DFT results

Calculations on WV3Si2C6 (space group No. 156) (P3m1 chemical order, 17% hetero-pairs) with rMS-RPBEl yield a computed E_gap of 0.00 eV.
With PBEsol+SOC, we obtain for YInCu2Te4 (space group P2/m) a computed E_gap of 0.00 eV.
Calculations on AgScKFrCl6 (space group No. 216) with HSE yield a computed E_gap of 4.96 eV.
With GGA-PBEsol, we obtain for AlGa2BN4 (space group No. 6) a computed E_gap of 2.90 eV.
With r²SCAN, we obtain for TaZr4N4 (space group No. 87) a computed E_gap of 0.00 eV.
With DD-r2SCANH, we obtain for ZnCdBeSe3 (space group No. 44) a computed E_gap of 2.73 eV.
Calculations on Ir4TiGe3 (space group No. 139) with HSE yield a computed E_gap of 0.00 eV.
Calculations on MgLi2SiTe4 (space group No. 82) with LDA+SOC yield a computed E_gap of 1.42 eV.
Calculations on AlSeCl (space group No. 59) (at 0.5 gigapascals) with r2SCAN+D3(BJ) (remark: doubtful: two programs disagree under rev-vdW-DF2) yield a computed E_gap of 1.63 eV.
With mTASK, we obtain for TaNaI6 (space group No. 12) a computed E_gap of 1.85 eV.
With evGW0@r2SCAN, we obtain for ZrSn3S4Se4 (space group No. 10) a computed E_gap of 1.06 eV.
With GW (G₀W₀@PBEsol), we obtain for β-trilithium phosphate (space group No. 31) a computed E_gap of 8.91 eV. Measurements on Li3PO4 (Pnma) find an optical gap of 8.37 eV (single crystal, 78 K, optical absorption edge at K = 100 cm-1).
With SCAN, we obtain for Co6PtNi (space group Pmm2) a computed E_gap of 0.00 eV.
With HSE06+D3(BJ), we obtain for C6H10Cl4N4Ni (space group No. 2) a computed E_gap of 3.71 eV.
With AM05, we obtain for SnNiAu (space group No. 189) a computed E_gap of 0.00 eV.
Calculations on Ru3Ni2 (space group No. 71) with HSE yield a computed E_gap of 0.00 eV.